Calculated properties

When Cd₂Zn₂PbGeO₈ (space group Pmm2, No. 25) is calculated with PBE (remark: doubtful: the cell and its end members may not have kept one structure), the CdZnPbO₄–CdZnGeO₄ mixing energy (Pmma endmembers as reference) is 17.33 meV/atom. We ran PBE on a (10-10) film of Ta2C (about 8 Å thick, with V for the outermost Ta) and found that its DOS near EF (about ±0.2 eV) is 0.693 states/eV per atom, its electron spin polarization in an energy window around EF is 20.65 % and its largest single-site spin moment (m_max) is 1.302 μ_B. When MgZnSi₂O₆ (space group R3, No. 146) is calculated with PBE, the E_form is -2.40 eV atom⁻¹. We ran SevenNet-l3i5 (machine-learned potential) on the (112̄0) surface plane of BaSrHgAs₂ (space group P3m1, No. 156) (9.2 Å film) and found that its surface formation energy is 0.24 J/m². We ran PBE on Ga2LaYO6 (space group R32) (remark: doubtful: the cell and its end members may not have kept one structure) and found that its GaYO₃–GaLaO₃ mixing energy (R3̄c endmembers as reference) is 9.272 meV/atom. When the (010) surface plane of InSb (space group Pmmn, No. 59) (9.1 Å film) is calculated with optB86b-vdW (remark: doubtful: it includes the strain energy of another functional's geometry), the surface formation energy is 0.52 J/m². We ran LDA on an atomically thin sheet of Sb₈Se₆Te₅S (remark: doubtful) and found that its ionisation energy is 4.67 eV. We ran HSE06 on the (001) surface plane of B20 RuSi (7.1 Å film) and found that its electron work function is 4.74 eV. When the (111) surface of δ-TiH2 (space group Fm-3m) (23.0 Å film) is calculated with PBE, the geometric slab thickness excluding atomic radii is 22.17 Å and the closest atom–atom distance is 1.893 Å. When the (11-20) surface of AlBNP (space group P3m1) (6.3 Å film) is calculated with PBE, the E_vac − E_CBM is 3.39 eV. When the (110) surface of TiVSi4 (space group F222) (6.1 Å film) is calculated with PBE, the DOS near EF (about ±0.2 eV) is 0.858 states/eV per atom. When copper at the zinc position (CuZn) (site 1 of 5) in MgZn₅O₆ (space group P3m1, No. 156) (1 in 15) is calculated with PBE, the unit-cell parameter a is 3.290 Å, the lattice constant c is 15.81 Å, the average bond length at the dopant site (4 nearest neighbors) is 2.012 Å and the relative change in volume per atom is -0.139 %. When WNi4 (space group I4/m) is calculated with PET-OMat-S (machine-learned potential), the average volume per atom is 11.7 Å³/atom. When WNi4 (I4/m) is measured, the volume is 11.67 Å³/atom (diffraction). We ran PBE+D2 on the (100) surface plane of ferroelectric NaNO₂ (8.9 Å film) (remark: doubtful: it includes the strain energy of another functional's geometry) and found that its surface formation energy is 0.31 J/m². We ran PBE+D3(BJ) on neutral hydrogen in an interstitial position (Hᵢ) in 2H-WSe₂ (24-atom cell) and found that its maximum host-atom displacement is 0.087 Å. When TiSnGe₄O₁₂ (space group C2, No. 5) is calculated with HSE03 (remark: doubtful: it includes the strain energy of another functional's geometry), the TiGe₂O₆–SnGe₂O₆ mixing energy (C2/c endmembers as reference) is -1.197 meV/atom. When the (100) surface of Cu3Al (space group Pmmn) (8.5 Å film) is calculated with PBE, the electron work function is 4.77 eV. When MgZnO₂ (space group P4/mmm, No. 123) is calculated with SevenNet-l3i5+D3(BJ) (machine-learned potential), the average volume per atom is 9.7 Å³/atom. We ran PBE on ZrTiW₂N₂ (space group Amm2, No. 38) and found that its average volume per atom is 13.3 Å³/atom. We ran r2SCAN on a (001)-oriented film of ZnSnO₃ (about 12 Å thick) and found that its calculated energy band gap is 2.19 eV. When ReRu (space group R3̄m, No. 166) is calculated with vdW-DF-C09 (remark: doubtful: it includes the strain energy of another functional's geometry), the E_form is 0.06 eV atom⁻¹. We ran r2SCAN on the (110) surface plane of Zn₃SO₂ (space group Cmc2₁, No. 36) (10.2 Å film) and found that its calculated energy band gap is 2.20 eV. When the (001) surface plane of rock-salt KF (13.6 Å film) is calculated with PBE, the mean nearest-neighbor separation is 2.689 Å, the geometric slab thickness excluding atomic radii is 10.83 Å and the closest atom–atom distance is 2.678 Å. We ran LDA on the (112̄0) surface plane of CoAg (space group P6̄m2, No. 187) (6.7 Å film) and found that its magnetic moment per atom is 0.83 μB per atom. We ran SevenNet-l3i5 (machine-learned potential) on GaAl₂PAs₂ (space group P3m1, No. 156) and found that its average volume per atom is 22.6 Å³/atom. We ran LDA on GaAlNP (space group R3m, No. 160) and found that its average volume per atom is 15.1 Å³/atom. When a sheet of InS is calculated with HSEsol, the E_vac − E_CBM is 4.14 eV. When gallium at the silicon position (GaSi) (next to 4 Si) in SiGe (space group R3m, No. 160) (1 in 16) is calculated with RPBE, the calculated maximum gap around the Fermi energy is 0.381 eV and the calculated energy separation between the highest filled and lowest empty states is 0.000 eV. In experiments on Si0.5Ge0.5 (alloy, amorphous), the optical gap is 1.45 eV (film, hydrogenated a-Si,Ge:H, about 50 at.% Ge, glow discharge, Tauc plot). When the (100) surface plane of LaSiGeTaO₈ (space group I4̄m2, No. 119) (10.4 Å film) is calculated with r2SCAN, the surface formation energy is 0.69 J/m². We ran r²SCAN+D3(BJ) on Al substituting for Sn (next to 3 S and 3 Se) in TiSn2S4Se2 (space group P3m1) (12.5% Al) (remark: doubtful) and found that its total magnetization of the cell is 0.171 μ_B and its largest single-site spin moment (m_max) is 0.023 μ_B. We ran PBE+D3(BJ) on a sheet of SbNbTe4 (space group Pmn21) (1 layer) (remark: doubtful) and found that its electron work function is 4.32 eV. When germanium at the aluminum position (GeAl) in delafossite CuAlO₂ (space group R3̄m, No. 166) (1 in 7) is calculated with PBEsol+D3(BJ), the calculated maximum gap around the Fermi energy is 1.330 eV and the calculated energy separation between the highest filled and lowest empty states is 0.000 eV.